DFT results

At the SCAN level, the (0001) surface plane of hexagonal Ge1 Si1 in P-6m2 (12.9 Å film, hydrogen-capped) shows a calculated smallest direct gap of 1.044 eV.
According to PBE, a S substitutional on P (S_P) in tetragonal B1 P1 in I-4m2 (under +1.6% of biaxial strain in the (001) plane, 1 in 16) has a lattice constant a of 3.266 Å, a lattice constant c of 4.484 Å, a mean distance from the doped site to its 4 nearest neighbours of 2.011 Å and a change in volume per atom of -0.779 %.
At the PBEsol level, a Pb substitutional on Sn (Pb_Sn) in rhombohedral Bi3 Sn3 Th2 in R-3m (1 in 12) shows a substitution energy of 0.26 eV.
At the PBE level, the (10-10) surface plane of anti-NiAs-type NbN (10.3 Å film) shows a work function of 3.70 eV. Experiment gives NbN (phase not stated) a work function of 3.92 eV.
At the SCAN level, the (100) surface of alpha-cristobalite SiO2 in P41212 (7.5 Å film) shows an electron affinity of 2.16 eV. When SiO2 (amorphous) is measured, the electron affinity is 0.9 eV (300 K, approximate).
According to PBEsol, monoclinic Cd1 In2 in C2/m has a lowest optical phonon at the zone centre (negative if imaginary) of 29.80 cm⁻¹.
At the rev-vdW-DF2 level, neutral antisite Hf on the Si sublattice (Hf_Si) (6-fold site) in monoclinic Hf3 P8 Si3 in C2 (28-atom cell, from the pure elements) (remark: doubtful: it includes the strain energy of another functional's geometry) shows a formation energy of -2.31 eV.
According to r2SCAN+rVV10, rhombohedral Br3 Fe1 in R-3 (under -2.4% of biaxial strain in the (0001) plane) has a largest spin moment on one atom of 3.883 μB. Experiment gives unstrained Br3 Fe1 (R-3) an ordered moment of 4.9 μB (single crystal, for Fe, 4.8 K, single-crystal neutron diffraction).
At the PBEsol level, the (100) surface plane of rutile RhO2 (6.7 Å film) shows a mean distance to the nearest neighbour of 1.934 Å, a distance between the film's outermost nuclei of 6.244 Å and a shortest distance between two atoms of 1.922 Å.
At the PET-OMAD-S+D3(BJ) (machine-learned potential) level, rhombohedral Al3 As1 In1 Sb3 in R3m shows a bulk modulus of 57 GPa.
At the PET-MAD-S 1.6 (machine-learned potential) level, the (11-20) surface plane of trigonal Pb2 S2 Sn1 Te1 in P3m1 (6.5 Å film) shows a surface energy of 0.46 J/m².
At the r2SCAN level, Zn3CdTe4 in Pm-3m shows a formation energy of -0.24 eV per atom.
At the SevenNet-l3i5 (machine-learned potential) level, rhombohedral Fe7 Nb5 Ta1 in R3m shows a bulk modulus of 192 GPa.
At the PBE level, a neutral interstitial B atom (B_i) in orthorhombic Co3 Ni1 Si8 in Cmmm (24-atom cell) shows a largest shift of a host atom of 1.676 Å.
At the PBEsol level, the (001) surface plane of tetragonal Cu1 Ge1 Hf1 in I4/mmm (6.7 Å film) shows a mean distance to the nearest neighbour of 2.646 Å, a distance between the film's outermost nuclei of 4.162 Å and a shortest distance between two atoms of 2.645 Å.
According to PBE+D3(BJ), orthorhombic Cd1 S1 Se1 Zn1 in I212121 (remark: doubtful: it includes the strain energy of another functional's geometry) has an energy of mixing from Cd2SSe and Zn2SSe in the P-4m2 structure of 3.353 meV/atom.